First-principles data

compound & symmetry & system & method & result & experiment \\
\hline
TaIr2Al5 & I4/mmm & - & DFT-r2SCAN & ρ 9.808 g/cm^3; average nearest-neighbor distance 2.599 Å; cell parameter a 4.031 Å; lattice parameter c 14.59 Å; mean distance between the iridium site and the 12 closest atoms 2.666 Å & - \\
FeCo4Pt6Zn & Pmm2 & - & DFT-PBEsol & ρ 15.99 g/cm^3; average nearest-neighbor distance 2.622 Å; cell parameter a 2.689 Å; unit-cell edge length b 5.388 Å; lattice parameter c 10.95 Å; mean distance between the zinc site and the 12 closest atoms 2.676 Å & - \\
HfPt2Se4Te2 & Cm & - & r2SCAN+D3(BJ) & ρ 8.626 g/cm^3; average nearest-neighbor distance 2.580 Å; cell parameter a 19.09 Å; unit-cell edge length b 3.804 Å; lattice parameter c 6.043 Å; lattice parameter β (conventional cell) 90.94 deg & - \\
LuHBrI & P-3m1 & P-3m1 atomic arrangement with 15% mixed pairs & HSE06+D3 & ρ 6.633 g/cm^3; average nearest-neighbor distance 2.592 Å; cell parameter a 3.831 Å; lattice parameter c 30.15 Å & - \\
KTlAu2I4 & I222 & - & DFT-HSE06 & ρ 5.666 g/cm^3; average nearest-neighbor distance 2.829 Å; cell parameter a 8.553 Å; unit-cell edge length b 8.645 Å; lattice parameter c 9.076 Å; mean distance between the potassium site and the 8 closest atoms 3.841 Å & - \\
Ta5Mo3 & P4/mmm & - & DFT-r2SCAN & ρ 14.59 g/cm^3; average nearest-neighbor distance 2.766 Å; cell parameter a 3.232 Å; lattice parameter c 13.00 Å; mean distance between the tantalum site and the 10 closest atoms 2.894 Å & - \\
Ni5AgCu4In2 & Cm & - & DFT-r2SCAN & ρ 9.524 g/cm^3; average nearest-neighbor distance 2.537 Å; cell parameter a 13.96 Å; unit-cell edge length b 4.263 Å; lattice parameter c 5.669 Å; lattice parameter β (conventional cell) 113.8 deg & - \\
CoPtAs & P4/nmm & - & DFT-r2SCAN & ρ 13.22 g/cm^3; average nearest-neighbor distance 2.346 Å; cell parameter a 3.722 Å; lattice parameter c 5.963 Å; mean distance between the platinum site and the 9 closest atoms 2.764 Å & - \\
Hg6S4SeTe & Cm & - & DFT-r2SCAN & ρ 7.588 g/cm^3; average nearest-neighbor distance 2.587 Å; cell parameter a 22.36 Å; unit-cell edge length b 4.296 Å; lattice parameter c 7.428 Å; lattice parameter β (conventional cell) 109.3 deg & - \\
HfPo & P63/mmc & - & DFT-r2SCAN & ρ 12.47 g/cm^3; average nearest-neighbor distance 3.036 Å; cell parameter a 3.730 Å; lattice parameter c 8.562 Å; mean distance between the hafnium site and the 6 closest atoms 3.036 Å & a = 4.058, c = 6.717 Å (diffraction) \\
CsMg4SbP2 & P4/mmm & - & DFT-HSE06 & ρ 3.097 g/cm^3; average nearest-neighbor distance 2.779 Å; cell parameter a 4.489 Å; lattice parameter c 11.01 Å; mean distance between the phosphorus site and the 4 closest atoms 2.553 Å & - \\
Tl3BiTe4 & I4/mmm & - & DFT-r2SCAN & ρ 8.202 g/cm^3; average nearest-neighbor distance 3.180 Å; cell parameter a 6.376 Å; lattice parameter c 13.27 Å; mean distance between the thallium site and the 6 closest atoms 3.250 Å & - \\
Ag3CuBr8 & R-3m & - & DFT-r2SCAN & ρ 5.568 g/cm^3; average nearest-neighbor distance 2.596 Å; cell parameter a 9.452 Å; lattice parameter c 11.87 Å; average first-shell bond length around the Br site 2.645 Å & - \\
Ni2SSe & P42/mcm & - & DFT-r2SCAN & ρ 5.575 g/cm^3; average nearest-neighbor distance 2.221 Å & - \\
PbSe & R3m & - & DFT-r2SCAN & ρ 6.679 g/cm^3; average nearest-neighbor distance 2.908 Å; cell parameter a 5.178 Å; lattice parameter c 27.58 Å; mean distance between the lead site and the 4 closest atoms 2.973 Å & PbSe (clausthalite, cubic, Fm-3m): density 8.1 g/cm³ (single crystal) \\
NbSn3Se8 & P-3m1 & - & rev-vdW-DF2 & ρ 5.951 g/cm^3; average nearest-neighbor distance 2.707 Å; cell parameter a 3.768 Å; lattice parameter c 24.52 Å; mean distance between the niobium site and the 6 closest atoms 2.668 Å & - \\
Rb2PbCl4 & C2/m & - & DFT-r2SCAN & ρ 3.804 g/cm^3; average nearest-neighbor distance 3.015 Å; cell parameter a 13.09 Å; unit-cell edge length b 4.360 Å; lattice parameter c 8.848 Å; lattice parameter β (conventional cell) 116.0 deg & - \\
MgTiPd4 & Cmmm & - & DFT-r2SCAN & ρ 9.017 g/cm^3; average nearest-neighbor distance 2.646 Å; cell parameter a 4.410 Å; unit-cell edge length b 9.398 Å; lattice parameter c 4.424 Å; mean distance between the palladium site and the 10 closest atoms 2.798 Å & - \\
UCuGa & P-62m & - & DFT-PBEsol & ρ 11.98 g/cm^3; average nearest-neighbor distance 2.624 Å; cell parameter a 6.439 Å; lattice parameter c 4.299 Å; mean distance between the copper site and the 9 closest atoms 2.733 Å & - \\
TiSTe & P3m1 & - & r2SCAN+D3(BJ) & ρ 4.919 g/cm^3; average nearest-neighbor distance 2.529 Å; cell parameter a 3.582 Å; mean distance between the titanium site and the 3 closest atoms 2.400 Å & - \\
Sc2RuPd & Fm-3m & - & DFT-r2SCAN & ρ 7.270 g/cm^3; average nearest-neighbor distance 2.805 Å; cell parameter a 6.477 Å; mean distance between the palladium site and the 8 closest atoms 2.805 Å & - \\
Ni3Cu & Pmmn & - & DFT-r2SCAN & ρ 9.264 g/cm^3; average nearest-neighbor distance 2.456 Å; cell parameter a 4.075 Å; unit-cell edge length b 4.955 Å; lattice parameter c 4.254 Å; mean distance between the nickel site and the 12 closest atoms 2.476 Å & - \\
Li3CoC4 & Immm & - & DFT-r2SCAN & ρ 2.652 g/cm^3; average nearest-neighbor distance 1.737 Å; unit-cell edge length b 4.221 Å; lattice parameter c 11.02 Å; average first-shell bond length around the Li site 2.480 Å & - \\
Zn2Hg3S2Te3 & Cm & - & DFT-r2SCAN & ρ 6.884 g/cm^3; average nearest-neighbor distance 2.543 Å; cell parameter a 22.52 Å; unit-cell edge length b 4.294 Å; lattice parameter c 6.106 Å; lattice parameter β (conventional cell) 105.4 deg & - \\
MnRhPd6 & Fmmm & - & DFT-PBEsol & ρ 11.57 g/cm^3; average nearest-neighbor distance 2.697 Å; cell parameter a 5.436 Å; unit-cell edge length b 7.676 Å; lattice parameter c 10.96 Å; mean distance between the palladium site and the 12 closest atoms 2.727 Å & - \\
TaRe3S4Te4 & Pm & - & r2SCAN+D3(BJ) & ρ 8.745 g/cm^3; average nearest-neighbor distance 2.495 Å; cell parameter a 5.854 Å; unit-cell edge length b 3.276 Å; lattice parameter c 13.65 Å; lattice parameter β (conventional cell) 91.94 deg & - \\
SrNiHgGa2 & P4/mmm & - & DFT-r2SCAN & ρ 7.451 g/cm^3; average nearest-neighbor distance 2.550 Å; cell parameter a 4.631 Å; lattice parameter c 5.054 Å; mean distance between the nickel site and the 6 closest atoms 2.386 Å & - \\
TiSe2 & R-3m & - & r2SCAN+rVV10 & ρ 5.082 g/cm^3; average nearest-neighbor distance 2.551 Å; cell parameter a 3.543 Å; lattice parameter c 37.12 Å; mean distance between the titanium site and the 6 closest atoms 2.552 Å & TiSe2 (hexagonal, P-3m1): density 5.26 g/cm³ \\
Y2LaScS6 & C2/m & - & DFT-PBEsol & ρ 4.111 g/cm^3; average nearest-neighbor distance 2.653 Å; cell parameter a 12.06 Å; unit-cell edge length b 3.762 Å; lattice parameter c 9.891 Å; lattice parameter β (conventional cell) 93.72 deg & - \\
ZnVO3 & C2/c & AFM, alternating (001) planes & DFT-r2SCAN & ρ 5.060 g/cm^3; average nearest-neighbor distance 1.866 Å & - \\
C8H10P2 & P21/c & - & r2SCAN+D3(BJ) & ρ 1.268 g/cm^3; average nearest-neighbor distance 1.175 Å; cell parameter a 6.469 Å; lattice parameter β (conventional cell) 113.7 deg; average first-shell bond length around the P site 1.546 Å & - \\
AgSbSe2 & R-3m & - & DFT-PBEsol & ρ 7.059 g/cm^3; average nearest-neighbor distance 2.815 Å; cell parameter a 4.070 Å; lattice parameter c 19.07 Å; mean distance between the silver site and the 6 closest atoms 2.792 Å & density 6.6 g/cm³ (rhombohedral) \\